Simulation summary

- SnSSe [#156], 2D sheet, 3 layers thick: PBE+D3(BJ) (remark: doubtful) ionisation energy 6.00 eV
- Al₂Ga₂As₃Sb (112̄0) [#160], thickness t = 6.2 Å: PBE ionisation energy 5.06 eV
- antifluorite magnesium stannide (1 1 1) [#225], thickness t = 11.8 Å: LDA ionisation energy 3.64 eV
- tellurium-I (0001), thickness t = 6.0 Å: HSE06 ionisation energy 5.92 eV [experimental value: Te (P3121): ionisation energy = 4.9 eV (photoemission threshold)]
- 1T-tin diselenide [#164], 2D sheet, 3 layers thick: HSE06@PBE ionisation energy 6.33 eV
- chalcopyrite Ga₂PAs (1 1 0), thickness t = 17.7 Å: r²SCAN ionisation energy 5.33 eV
- K2SiF6, (110) film, about 12 Å thick, with H for the outermost F: r²SCAN ionisation energy 6.19 eV
- Al₂GaIn₂As₅ (112̄0) [#160], thickness t = 6.2 Å: PBEsol+D3(BJ) ionisation energy 5.08 eV
- In₂SeS [#160], 2D sheet, 3 layers thick: HSE06 (remark: doubtful) ionisation energy 6.25 eV
- zinc sulfide, film with its surfaces parallel to the (101̄0) planes, approximately 10 Å thick, with O on the outermost S sites: HSE06@PBE ionisation energy 6.55 eV
- perovskite strontium stannate (0 0 1) [#62], thickness t = 5.8 Å: PBEsol+D3(BJ) ionisation energy 5.26 eV [experimental value: SrSnO3 (Pnma): ionisation energy = 8.024 eV (film, 11 nm, in situ UPS)]
- 1T-PtSSe, 2D sheet, 3 layers thick: r²SCAN (remark: doubtful) ionisation energy 5.83 eV
- Ga₃P₂As (1 0 0) [#119], thickness t = 3.9 Å: LDA ionisation energy 5.48 eV
- InGaAs2 [Cm], (010) surface, 4.1 Å film: r2SCAN+D3(BJ) ionisation energy 5.36 eV
- ZnCdO₂ (112̄0) [#156], thickness t = 6.8 Å: PBEsol ionisation energy 5.88 eV
- GaInP₂ (112̄0) [#156], thickness t = 6.1 Å: PBEsol ionisation energy 5.49 eV